First-principles data

[PET-OMat-S (machine-learned potential)] CaCdPH (#186), (0001) biaxial strain, ε = +1%: volume = 19.5 Å^3/atom
[r²SCAN] orthorhombic Ta3N5, +2.25% shear, axes [001] and [010]: average nearest-neighbour interatomic distance = 1.995 Å, shortest Ta–neighbor distance in the first coordination shell = 1.949 Å, distance from Ta to its farthest first-shell neighbor = 2.280 Å
[HSE06+BSE] monoclinic InNbO4, (001) biaxial strain, ε = +1%: binding energy Eb of the lowest-energy direct exciton = 0.510 eV, excitation energy of the lowest-lying bright excitonic state = 4.496 eV, n at 589 nm including e–h interaction = 2.307
[optB88-vdW] wurtzite CdSe: calculated VBM–CBM gap = 0.43 eV [experiment: band gap 1.8 eV (hexagonal)]
[GGA-PBEsol] NaZnAsO4 (#82): bulk modulus = 33 GPa
[PBEsol+DMFT] CoPt2Cu3 (#47), +1.5% biaxial strain in (001), no Poisson relaxation: maximum long-time d-shell magnetic moment in the paramagnetic phase = 1.491 Bohr magnetons, instantaneous d-shell moment (maximum over sites) = 1.855 Bohr magnetons, m*/m_band = 2.669
[SG4] Tl2AsBi (#122), (110) biaxial strain, ε = +1.2%: density of states N(E) averaged over approximately EF ± 0.2 eV = 0.187 states/eV per atom
[mBJ] Pb2SnTi3O9 (#123): calculated VBM–CBM gap = 1.68 eV
[SevenNet-0 (machine-learned potential)] Co2Pt7 (#162): ΔEf = 0.00 eV/atom
[GGA-PBEsol] LaNaSeSO8 (P3m1) (remark: doubtful): mh* (harmonic average over directions) = 2.364 mₑ
[r²SCAN] Sr3Ga3Si2SbO14 (#150), cell parameters taken from Ba3Ga3Si2SbO14: average nearest-neighbour interatomic distance = 1.866 Å, average distance from the Sr site to its 8 nearest neighbors = 2.764 Å
[rSCAN] Ag3AlGa2S6 (P31c): mh* (harmonic average over directions) = 0.612 mₑ
[GFN1-xTB (tight binding)] WNb2S4Se2 (#156) (remark: doubtful: it relaxed to a cell whose proportions differ from the given one's by over 8%): density of states N(E) averaged over approximately EF ± 0.2 eV = 1.002 states/eV per atom
[GGA-PBEsol] Na2PbSiSe4 (I-42m) (remark: doubtful): effective mass of electrons = 0.54 mₑ
[HSE06+D3(BJ)] C24H28N2O4 (#15): calculated VBM–CBM gap = 2.41 eV
[rMS-RPBEl] PdNi2 (P-3m1), -0.75% biaxial strain in the (0001) plane: density of states N(E) averaged over approximately EF ± 0.2 eV = 1.207 states/eV per atom, mean carrier speed at the Fermi energy = 3.143 10⁵ m/s, spin polarization near EF = -71.24 %, maximum site-projected spin moment = 0.827 Bohr magnetons
[HSE] La2RhIn4Ge2 (I4/mmm): density of states N(E) averaged over approximately EF ± 0.2 eV = 0.328 states/eV per atom
[r2SCAN+D3(BJ)] Sn2PtS6 (#12), (001) biaxial strain, ε = -0.5%: strain energy per atom = 0.348 meV per atom, half-trace of the in-plane stress tensor (compression negative) = -0.459 GPa
[GGA-PBEsol] Ni3CoPt4 (C2/m): density = 16.39 g/cm^3, average nearest-neighbour interatomic distance = 2.597 Å, length of lattice vector a = 8.132 Å, lattice constant b = 3.779 Å, unit cell dimension c = 7.566 Å, β (conventional cell) = 117.7 degrees
[r2SCAN+D3(BJ)] VMoS2Te2 (R3m), on the lattice of WMoS2Te2: magnetic moment per atom = 0.15 μ_B/atom
[GGA-PBEsol] Sr2CdZnO2Se2 (#156), cell parameters taken from Sr2CdZnO2S2: Debye temperature derived from elastic moduli = 275.7 K
[LDA] HfSnPtSe6 (#156) (remark: doubtful: it includes the strain energy of another functional's geometry): ΔEf = -0.67 eV/atom
[HSE06+D3(BJ)] C2N2S (#61), (100) biaxial strain, ε = +3%: calculated VBM–CBM gap = 5.05 eV
[HSE] BaSr2AlO4F (#140), (110) biaxial strain, ε = -1.6%: out-of-plane strain normal to (110) = 1.146 %
[r²SCAN] CsLiAg4Bi2 (#156): density = 7.159 g/cm^3, average nearest-neighbour interatomic distance = 2.961 Å, length of lattice vector a = 4.849 Å, unit cell dimension c = 11.27 Å, average first-shell bond length around the Ag site = 3.039 Å
[PET-OMAD-S+D3(BJ) (machine-learned potential)] HfSn3S6Se2 (P3m1): volume = 21.7 Å^3/atom
[GGA-PBEsol] Mo4WAl (#12), (001) biaxial strain, ε = +2%: volume = 15.6 Å^3/atom
[HSE] Cu2O (#224): calculated VBM–CBM gap = 1.96 eV [experiment: band gap 2.17 eV (cubic, 298 K)]
[HSE] high quartz (SiO2), under uniaxial strain of -2.4% in the [0001] direction: calculated Eg (direct) = 7.804 eV, strain energy per atom = 2.576 meV per atom, uniaxial tensile stress (negative in compression) = -2.454 GPa [experiment: unstrained SiO2 (P42/mnm): optical gap 8.75 eV (single crystal, 290 K, optical absorption threshold)]
[GGA-PBEsol] NiGe2P3 (Cm): ΔEf = -0.16 eV/atom
[HSE06@PBE] AlB2N3 (Cm), at 1.5 GPa: calculated Eg (direct) = 4.339 eV
[GGA-PBEsol] Sr2LaFe3O9 (#164), (0001) biaxial strain, ε = -1%: volume = 10.8 Å^3/atom